According to DFT-PBEsol, LuYAl₂O₆ (I-42m) has a lowest optical phonon at the zone centre (negative if imaginary) of -193.4 cm⁻¹ and a mean electronic relative permittivity of 4.288. At the rev-vdW-DF2 level, NbMoTe<sub>4</sub> (No. 187) shows a formation energy of -0.34 eV/atom. At the PET-OMAD-S+D3(BJ) (machine-learned potential) level, PbSnO<sub>2</sub> (No. 129) ((001) in-plane biaxial strain of +1.6%) (remark: without LO-TO splitting) shows a highest zone-center phonon frequency of 478 cm-1. According to DFT-PBE, TaNbN2 (Pmm2) (at 5 GPa) has a density of states within about 0.2 eV of the Fermi level of 0.065 states/eV per atom. According to DFT-PBE, zinc-blende InSb (F-43m) (+2.4% uniaxial strain along [111]) has a lattice constant a of 6.668 Å, a density of 5.302 g/cm³, a mean distance to the nearest neighbour of 2.880 Å, a shortest distance from Sb to its first shell of neighbours of 2.880 Å, a longest distance from Sb to its first shell of neighbours of 2.911 Å and a mean transverse strain of -0.481 %. When unstrained InSb (cubic, F-43m) is measured, the density is 5.775 g/cm³ (300 K). When unstrained InSb (sphalerite, F-43m) is measured, a = 6.479 Å (298 K). According to PBE+D3(BJ), NaI (No. 194) has a volume of 39.7 Å³/atom. Experiment gives NaI (Fm-3m) a volume of 33.90 Å³/atom (diffraction). According to WC, PbSbS<sub>2</sub>Br (No. 12) (uniaxial strain ε = -1% along [100]) has a volume of 28.0 Å³/atom. At the GFN1-xTB (tight binding) level, In<sub>4</sub>PN<sub>3</sub> (No. 215) shows a Vickers hardness (empirical estimate) of 3.681 GPa, a longitudinal speed of sound in a polycrystal of 4.322 km/s, a transverse speed of sound in a polycrystal of 2.082 km/s and an elastic Debye temperature of 258.2 K.